Simulation summary

| formula | symmetry | case | theory | remark | result | experiment |
|---|---|---|---|---|---|---|
| Na3Fe3Se6HO23 | No. 1 | - | PBEsol | - | largest local spin magnetic moment μ_spin 3.752 μ_B | - |
| spinel Ni2GeO4 | - | - | mBJ | - | largest local spin magnetic moment μ_spin 1.780 μ_B | ordered moment = 2.2 μB (spinel, for Ni, neutron diffraction) |
| Mg3CoF8 | No. 12 | - | r²SCAN+rVV10 | - | largest local spin magnetic moment μ_spin 2.769 μ_B | - |
| AgBSe2 | No. 1 | antimony dopant on a selenium site (site 2 of 4), 1 out of 16 | BEEF-vdW | doubtful: differences from other cells or methods may come from unequal k-meshes, smearings or other settings | largest local spin magnetic moment μ_spin 0.252 μ_B | - |
| ErVO4 | I41/a | (001) surface, 8.3 Å film | r2SCAN | - | largest local spin magnetic moment μ_spin 2.960 μ_B | - |
| CeCoSi | No. 129 | - | PBEsol | - | largest local spin magnetic moment μ_spin 0.618 μ_B | - |
| Ta2NbVN4(11-20) | No. 187 | film thickness 7.2 Å | HSE06 | doubtful | largest local spin magnetic moment μ_spin 1.740 μ_B | - |
| In3AlSe6 | No. 8 | mercury dopant on an indium site (4-fold site), 1 out of 12 | r²SCAN+rVV10 | - | largest local spin magnetic moment μ_spin 0.152 μ_B | - |
| Cs2MoOF5 | - | (100)-cut slab, ~10 Å thick ({110} of the parent cubic lattice), outermost F replaced by Br | HSE06 | - | largest local spin magnetic moment μ_spin 0.549 μ_B | - |
| Mo3VTe8 | P-6m2 | - | rVV10 | - | largest local spin magnetic moment μ_spin 1.031 μ_B | - |
| MgV2O4 | No. 141 | - | r2SCAN | - | largest local spin magnetic moment μ_spin 1.562 μ_B | ordered moment = 0.7 μB (for V, neutron diffraction) |
| 3R-CuInO2 | - | tungsten dopant on a copper site, 1 out of 7 | AM05 | - | largest local spin magnetic moment μ_spin 0.599 μ_B | - |
| VNbO4(001) | No. 88 | film thickness 5.1 Å | HISS | - | largest local spin magnetic moment μ_spin 1.583 μ_B | - |
| NaMgCuF6 | P312 | - | HISS | - | largest local spin magnetic moment μ_spin 1.353 μ_B | - |
| Ca2Nb2O7 | Fd-3m | Te substituting for Ca, 1 in 8 | PBEsol | doubtful: two programs disagree under PBEsol | largest local spin magnetic moment μ_spin 0.470 μ_B | - |
| SrVZnF6(11-20) | No. 149 | film thickness 10.8 Å | vdW-DF-cx | - | largest local spin magnetic moment μ_spin 2.761 μ_B | - |
| Co2Ge3O8 | No. 12 | - | LDA | - | largest local spin magnetic moment μ_spin 2.635 μ_B | - |
| CrAsTe | Pca21 | (100) surface, 6.3 Å film | LDA | - | largest local spin magnetic moment μ_spin 3.523 μ_B | - |
| UPO4Cl | No. 63 | - | r2SCAN | - | largest local spin magnetic moment μ_spin 1.991 μ_B | - |
| SrFeO2Cl | No. 12 | - | r²SCAN+rVV10 | not the ground state | largest local spin magnetic moment μ_spin 3.922 μ_B | - |
| MgCrP2O7 | No. 5 | - | PBEsol | - | largest local spin magnetic moment μ_spin 3.294 μ_B | - |
| TiVO4 | No. 51 | - | HISS | - | largest local spin magnetic moment μ_spin 0.871 μ_B | - |
| ilmenite NiTiO3 | - | - | r²SCAN+rVV10 | not the ground state | largest local spin magnetic moment μ_spin 1.665 μ_B | ordered moment = 2.25 μB (ilmenite, for Ni) |
| FeWO4Cl | No. 129 | neutral vacant tungsten site, periodic cell with 28 atoms | r²SCAN+rVV10 | not the ground state; doubtful: the result may have an error that comes from the set-up or the analysis | largest local spin magnetic moment μ_spin 2.518 μ_B | - |
| MnCN2 | No. 166 | - | PBEsol+SOC | - | largest local spin magnetic moment μ_spin 4.298 μ_B; max. abs. orbital moment on a single atom 0.001 μ_B | - |
| CaRuO4 | No. 141 | - | LDA | - | largest local spin magnetic moment μ_spin 0.912 μ_B | - |
| L12 MnPd3(111) | No. 221 | film thickness 4.4 Å | PBEsol | - | largest local spin magnetic moment μ_spin 4.085 μ_B | - |
| LiFeAl2O6(010) | No. 12 | film thickness 16.8 Å | r2SCAN | not the ground state | largest local spin magnetic moment μ_spin 2.561 μ_B | - |
| GdCrO4 | I41/amd | (110) surface, 5.1 Å film | r2SCAN | - | largest local spin magnetic moment μ_spin 6.758 μ_B | - |
| Sr2CoTcO6(100) | No. 87 | film thickness 5.5 Å | r2SCAN | not the ground state | largest local spin magnetic moment μ_spin 2.442 μ_B | - |
| MnGa2Se4 | I-4 | - | vdW-DF-cx | - | largest local spin magnetic moment μ_spin 4.403 μ_B | ordered moment = 4.8 μB (for Mn, neutron powder diffraction at 4.2 and 3 K) |
| HPb2PF10 | No. 2 | antimony dopant on a lead site, 1 out of 4 | MS0 | doubtful: differences from other cells or methods may come from unequal k-meshes, smearings or other settings | largest local spin magnetic moment μ_spin 0.408 μ_B | - |